Q: What does PET-MAD-S 1.6 (machine-learned potential) give for rhombohedral N3 Rb1 in R-3m?
A: The Voigt–Reuss–Hill shear modulus is 5.26 GPa, the Hill Young's modulus EH is 14.16 GPa, the C11 is 20.58 GPa, the C12 is 6.80 GPa, the C13 is 14.14 GPa and the C33 is 42.45 GPa.

Task: estimate the MACE-MPA-0 (machine-learned potential) result for monoclinic B1 O1 Ti4 in P2/m.
Answer: minimum optical phonon frequency ω_min at the Γ point (imaginary modes negative) 144.1 1/cm

Q: What does DFT-PBEsol give for tetragonal Mg1 Rh1 Sc2 in P4mm (under 6 GPa) (remark: without LO-TO splitting)?
A: The highest optical phonon frequency at Γ is 316 1/cm.

Q: What does DFT-HSE06 give for tetragonal Li3 Nb1 O4 in I4/mmm (under 3 GPa)?
A: The volume per atom is 8.6 Å3/atom.
When Li3 Nb1 O4 (C2/m) at ambient pressure is measured, the volume is 9.48 Å³/atom (300 K, diffraction).

Task: estimate the HISS result for MnZnSn in P4/nmm (remark: not the ground state).
Answer: net magnetization 1.33 μB/atom

Task: estimate the MACE-MPA-0 (machine-learned potential) result for orthorhombic Hf1 Si2 Ta1 W2 in Fmm2 (remark: without LO-TO splitting).
Answer: highest optical phonon frequency at Γ 316 1/cm

Q: What does DFT-r2SCAN give for orthorhombic O5 Ta2 in Cmmm (under biaxial strain of +0.8% in the (010) plane) (remark: doubtful: two programs disagree under PBEsol)?
A: The minimum optical phonon frequency ω_min at the Γ point (imaginary modes negative) is -124.8 1/cm.

Q: What does r2SCAN+rVV10 give for tetragonal La1 Pd2 Ti1 Zn1 in I-4m2?
A: The formation energy is -0.56 eV atom⁻¹.

Q: What does DFT-r2SCAN give for triclinic Ag1 Br1 Cl3 Ga1 in P1 (remark: without LO-TO splitting)?
A: The highest optical phonon frequency at Γ is 360 1/cm.

Task: estimate the DFT-HSE06 result for infinite-layer SrCuO2 (remark: without LO-TO splitting).
Answer: highest optical phonon frequency at Γ 511 1/cm
Experimentally, SrCuO2 (Cmcm) has a highest zone-centre phonon of 580 cm⁻¹ (single crystal, polarized far-infrared reflectivity fit).

Q: What does DFT-PBEsol give for tetragonal ordered In0.2Al0.8Sb in I-4m2 (remark: without LO-TO splitting)?
A: The highest optical phonon frequency at Γ is 328 1/cm.

Task: estimate the DFT-r2SCAN result for orthorhombic Cu1 Mo1 Pt1 W1 in Pmmm.
Answer: calculated E_gap 0.00 eV

Q: What does DFT-r2SCAN give for monoclinic Ag1 Cu2 Fr1 Se2 in C2/m?
A: The effective mass of electrons is 0.49 m_0.

Q: What does HSE12 give for tetragonal Hf1 N2 O1 Ti1 in I4mm (under biaxial strain of +0.8% in the (110) plane)?
A: The calculated direct band gap is 2.857 eV.

Task: estimate the DFT-HSE06 result for monoclinic ordered BaRhSi1.5Ge1.5 in C2 ([001] axis strained uniaxially by -0.75%).
Answer: calculated E_gap 0.00 eV

Q: What does DFT-PBEsol give for orthorhombic ordered Cd0.8Zn0.2S0.6Se0.4 in Imm2?
A: The minimum optical phonon frequency ω_min at the Γ point (imaginary modes negative) is 35.21 1/cm.

Q: What does DFT-r2SCAN give for tetragonal Mg2 Ni1 Pd1 in P4/mmm?
A: The minimum optical phonon frequency ω_min at the Γ point (imaginary modes negative) is 114.1 1/cm.

Q: What does DFT-r2SCAN give for Heusler Co2MnGa?
A: The calculated E_gap is 0.00 eV.
Measurements on Co2MnGa (Fm-3m) find a band gap of 0 eV (a metal, no gap).

Q: What does r2SCAN-L give for TiW3N4 in P-6m2?
A: The DOS near EF (about ±0.2 eV) is 0.391 states/eV per atom.

Q: What does DFT-PBEsol give for La3Ge in Pm-3m?
A: The DOS near EF (about ±0.2 eV) is 1.222 states/eV per atom, the Voigt–Reuss–Hill shear modulus is 27.94 GPa, the Hill Young's modulus EH is 70.98 GPa, the C11 is 78.38 GPa, the C12 is 37.99 GPa and the C44 is 34.74 GPa.

Task: estimate the revTPSS result for Cs2AgRhCl6 in Fm-3m (remark: doubtful: it includes the strain energy of another functional's geometry).
Answer: formation energy -1.17 eV atom⁻¹

Task: estimate the rVV10 result for trigonal Ge1 Se1 in P3m1 (lattice fixed to that of GeS).
Answer: minimum optical phonon frequency ω_min at the Γ point (imaginary modes negative) 174.9 1/cm

Q: What does DFT (LDA) give for trigonal As2 Ca1 Mn2 in P-3m1 (remark: not the ground state)?
A: The DOS near EF (about ±0.2 eV) is 0.681 states/eV per atom, the spin polarisation in the vicinity of the Fermi level is 3.72 % and the maximum spin magnetic moment on a single atom is 2.437 μ_B.

Q: What does PET-MAD-S 1.6 (machine-learned potential) give for cubic Hf1 Mo4 Sc1 in F-43m?
A: The minimum optical phonon frequency ω_min at the Γ point (imaginary modes negative) is 135.6 1/cm.

Q: What does DFT-HSE06 give for orthorhombic Hg1 Se1 Te2 Zn2 in Imm2?
A: The calculated direct band gap is 1.274 eV.

Q: What does rigid-ion Morse (force field) give for cubic ordered Mg0.25Zn0.75O in P-43m (-4.5% [001] uniaxial strain, lateral dimensions fixed)?
A: The total energy per atom referenced to zero strain is 12.48 meV per atom and the uniaxial normal stress (compression negative) is -7.667 GPa.

Task: estimate the DFT-HSE06 result for orthorhombic Mg1 O3 Pt1 in Cmcm.
Answer: calculated E_gap 3.28 eV

Task: estimate the DFT-PBEsol result for monoclinic Cu3 In1 O6 Rh2 in C2/m (remark: doubtful).
Answer: directionally averaged hole effective mass (harmonic mean) 2.070 m_0

Q: What does PET-OMAD-S (machine-learned potential) give for tetragonal Cu2 Hg1 Ir1 in P4/mmm?
A: The bulk modulus K is 180 GPa.

Task: estimate the HISS+SOC result for orthorhombic Ag1 F3 Na2 in Immm.
Answer: calculated E_gap 4.26 eV

Task: estimate the DFT (LDA) result for monoclinic Au2 Ba1 Se2 Si1 Te2 in C2 (remark: doubtful: it relaxed to a cell whose proportions differ from the given one's by over 8%).
Answer: formation energy -0.58 eV atom⁻¹

Q: What does DFT-PBEsol give for triclinic Ge1 In1 O7 Si1 Y1 in P1?
A: The volume per atom is 12.9 Å3/atom.